Computed values

HSE06 run on SrZrN2 (space group I41/amd) finished: theoretical energy gap = 0.74 eV
HSE06 run on Al₂Ba₂NaH₁₁ (space group No. 139) finished: theoretical energy gap = 3.51 eV
HSE06 run on MgY₆Si₂Se₁₄ (space group No. 143) finished: theoretical energy gap = 2.74 eV
GW (G0W0@HSE06) run on Al₂AgNaSe₄ (space group No. 82) finished: theoretical energy gap = 3.53 eV
HSE06 run on Ra3Bi2O6 (space group I4/mmm) finished: theoretical energy gap = 1.29 eV
r²SCAN run on LaMn4Si2 (space group P42/mnm), no spin finished: theoretical energy gap = 0.00 eV
r²SCAN run on Sr2TiRuO6 (space group P4/mmm) finished: theoretical energy gap = 0.00 eV
HSE06 run on HgAg₂SiTe₃Se (space group No. 8) finished: theoretical energy gap = 0.93 eV
HSE06 run on scheelite-type rubidium metaperiodate finished: theoretical energy gap = 4.57 eV
r²SCAN run on orthorhombic yttrium manganate finished: theoretical energy gap = 0.95 eV [experiment: YMnO3 (P63cm): optical gap = 1.35 eV (powder, absorption edge)]
HSE06 run on Cd5Te4S (space group P3m1) finished: theoretical energy gap = 1.04 eV
GW (G0W0@HSE06) run on Ta₇HoO₁₉ (space group No. 188) (remark: 4f levels left out) finished: theoretical energy gap = 5.50 eV